{"formula": "L12-ordered Fe₃Pt", "xc": "r2SCAN", "unit-cell parameter a [Å]": 3.746, "experiment": "a = 3.73 Å (L1_2, ordered, below 850 C)"}
{"formula": "orthorhombic ISSc", "sg": "Pmmn", "case": "on the r2SCAN+rVV10 structure", "xc": "LC-ωPBE", "calculated band-gap energy [eV]": 7.3}
{"formula": "TiNiSb", "sg": "F-43m", "xc": "B3LYP", "remark": "in its own antiferromagnetic order", "total magnetic moment per atom [μ_B/atom]": 0.0}
{"formula": "triclinic K₂Mo₂O₇", "sg": "P1̄", "xc": "B3LYP", "calculated minimum vertical gap between the valence and conduction bands [eV]": 5.28}
{"formula": "skutterudite As₃Co", "xc": "optB88-vdW", "elastic modulus C33 [GPa]": 240, "elastic modulus C44 [GPa]": 76.1, "elastic modulus C66 [GPa]": 76.1}
{"formula": "MnP-type PtGe", "sg": "Pnma", "xc": "optB86b-vdW", "ΔE_f [eV atom⁻¹]": -0.5, "experiment": "formation enthalpy -91 kJ/mol (by direct synthesis calorimetry)"}
{"formula": "B2 AlCo", "xc": "PBE", "ΔE_f [eV atom⁻¹]": -0.6, "experiment": "formation enthalpy -26.4 kcal/mol (298 K)"}
{"formula": "C15 Mo₂Zr", "sg": "Fd3̄m", "xc": "PBE", "total magnetic moment per atom [μ_B/atom]": 0.0}
{"formula": "orthorhombic GeLi₂O₃", "sg": "Cmc2₁", "xc": "r2SCAN", "highest zone-centre mode frequency (LO/TO splitting included) [cm⁻¹]": 903}
{"formula": "monoclinic Ag₃O₄V", "case": "on the r2SCAN structure", "xc": "PBEsol-1/2", "calculated band-gap energy [eV]": 2.2}
{"formula": "layered perovskite Nd₂O₇Ti₂", "xc": "r2SCANh", "remark": "4f levels left out", "calculated minimum vertical gap between the valence and conduction bands [eV]": 4.29}
{"formula": "tetragonal CsO₂", "xc": "r2SCAN+D4", "volume per atom [Å³/atom]": 24, "experiment": "volume 24.55 Å³/atom (diffraction)"}
{"formula": "AlN₃Ti₄ MAX phase", "xc": "r2SCAN, Reuss's bound at 300 K", "bulk elastic modulus [GPa]": 203, "experiment": "bulk modulus 216 GPa (powder, synchrotron X-ray diffraction in a diamond anvil cell to 55 GPa)"}
{"formula": "AlCu₂Mn Heusler alloy", "xc": "PBE+D3", "spin moment of manganese [μB]": 3.27, "experiment": "ordered moment 4 μB (Heusler, for Mn)"}
{"formula": "cuprostibite (Cu₂Sb)", "case": "on the r2SCAN structure", "xc": "RPA", "ΔE_f [eV atom⁻¹]": 0.0, "experiment": "formation enthalpy -2.74 kcal/mol (298 K)"}
{"formula": "monoclinic Cl₂NbS₂", "sg": "C2/m", "xc": "r2SCANh", "calculated band-gap energy [eV]": 2.4, "experiment": "band gap 1.89 eV (single crystal, 298 K, indirect, optical absorption)"}
{"formula": "monoclinic B₄Mn", "sg": "P2₁/c", "xc": "RPBE", "elastic modulus C33 [GPa]": 514, "elastic modulus C44 [GPa]": 229, "elastic modulus C66 [GPa]": 223}
{"formula": "cubic GeO₃Sr", "sg": "Pm3̄m", "xc": "revPBE", "volume per atom [Å³/atom]": 12, "experiment": "GeO3Sr (C2/c): volume 15.91 Å³/atom (293 K, diffraction)"}
{"formula": "Bi2MoO6", "sg": "P21/c", "xc": "B3LYP", "remark": "it relaxed far from the starting structure", "ΔE_f [eV atom⁻¹]": -1.7}
{"formula": "HgCr2Se4", "sg": "Fd-3m", "xc": "r2SCAN0", "calculated minimum vertical gap between the valence and conduction bands [eV]": 1.61, "experiment": "band gap 0.27 eV (4.2 K, optical absorption edge at liquid helium temperature)"}
{"formula": "cubic Al₂Mg₃O₁₂Si₃", "sg": "Ia3̄d", "xc": "SCAN", "isotropic shear modulus [GPa]": 94.1, "E (polycrystalline average) [GPa]": 240, "Poisson's ratio (polycrystalline average)": 0.277, "elastic modulus C11 [GPa]": 309, "elastic modulus C12 [GPa]": 115, "elastic modulus C13 [GPa]": 115, "experiment": "shear modulus 89.6 GPa (pyrope, 298 K, Voigt-Reuss-Hill average), Poisson's ratio 0.274 (295 K, Voigt-Reuss-Hill average of measured elastic constants), C11 296 GPa (pyrope, single crystal, 298 K, adiabatic), C12 117 GPa (pyrope, garnet, single crystal, 298 K)"}
{"formula": "orthorhombic Ba₂O₄Si", "sg": "Pnma", "xc": "revPBE", "calculated band-gap energy [eV]": 4.7}
{"formula": "L12 ErPt₃", "xc": "MACE-MPA-0 (a learned potential that was trained on PBE), at its own relaxed structure and not DFT's", "ΔE_f [eV atom⁻¹]": -1.1, "experiment": "formation enthalpy -0.97 eV per atom (give or take 0.019, by direct synthesis calorimetry)"}
{"formula": "Eu3In2P4", "sg": "Pnnm", "case": "on the r2SCAN+rVV10 structure", "xc": "HISS", "calculated minimum vertical gap between the valence and conduction bands [eV]": 0.59, "experiment": "band gap 0.5 eV (approximate, from Eg/2kT fit over 130-300 K, resistivity vs temperature)"}
{"formula": "orthorhombic In₂MgS₄", "sg": "Imma", "xc": "r2SCAN0", "calculated band-gap energy [eV]": 3.1}
{"formula": "monoclinic Ba₃O₁₅Sr₂Ti₅", "sg": "C2/m", "xc": "r2SCAN+rVV10", "ΔE_f [eV atom⁻¹]": -3.5}
{"formula": "orthorhombic EuF₃", "xc": "r2SCAN+rVV10", "ΔE_f [eV atom⁻¹]": -4.1, "experiment": "formation enthalpy -1584.1 kJ/mol, or -4.1045 eV/atom (orthorhombic, 298.15 K)"}
{"formula": "layered LiVO2", "sg": "R-3m", "xc": "optB86b-vdW", "spin moment of vanadium [μB]": 1.17}
{"formula": "A15 Mo₃Si", "xc": "OFR2", "bulk elastic modulus [GPa]": 268}
{"formula": "rhombohedral InNaO₂", "sg": "R3̄m", "case": "on the r2SCAN structure", "xc": "DD-RSH-CAM with spin-orbit coupling", "calculated minimum vertical gap between the valence and conduction bands [eV]": 5.18, "experiment": "band gap 3.9 eV (powder)"}
{"formula": "monoclinic CoP₂", "sg": "P2₁/c", "xc": "PBE", "unit-cell parameter a [Å]": 5.540, "length of lattice vector b [Å]": 5.546, "c-axis lattice parameter [Å]": 5.614, "β angle [°]": 114.33, "experiment": "a = 5.55, b = 5.54, c = 5.61 Å (powder, on the paper's own axes)"}
{"formula": "monoclinic CsSbSe₂", "sg": "P2₁/c", "case": "on the r2SCAN+rVV10 structure", "xc": "HSE06 with spin-orbit coupling", "calculated minimum vertical gap between the valence and conduction bands [eV]": 2.16}